Computed values

With DFT (PBE), we obtain for La<sub>2</sub>ScFeO<sub>6</sub> (space group P4/mmm) (at 6 GPa) a calculated band gap of 0.00 eV.
Calculations on RuIrO<sub>4</sub> (space group P-42<sub>1</sub>m) (+3% biaxial strain in the (110) plane, other dimensions held) with DFT (PBEsol) yield a calculated band gap of 0.00 eV.
Calculations on GeSi<sub>2</sub>N<sub>4</sub> (space group Imma) (-0.8% biaxial strain in the (001) plane) with DFT (PBE) yield a calculated band gap of 1.93 eV.
With DFT (PBEsol), we obtain for TaW<sub>2</sub>N<sub>3</sub> (space group P-6m2) (+1% biaxial strain in the (0001) plane) a calculated band gap of 0.00 eV.
With revPBE, we obtain for Pd4GeSi (space group P-6m2) (at 6 GPa) a calculated band gap of 0.00 eV.
With rSCAN, we obtain for cubic strontium stannate a calculated band gap of 2.18 eV. Measurements on SrSnO3 (Pnma) find a band gap of 4.1 eV.
With DFT (PBEsol), we obtain for an ultrathin sheet of MnP<sub>2</sub>GeS<sub>6</sub> a calculated band gap of 0.75 eV.
Calculations on K4CuAs2 (space group R-3m) with LAK yield a calculated band gap of 0.00 eV.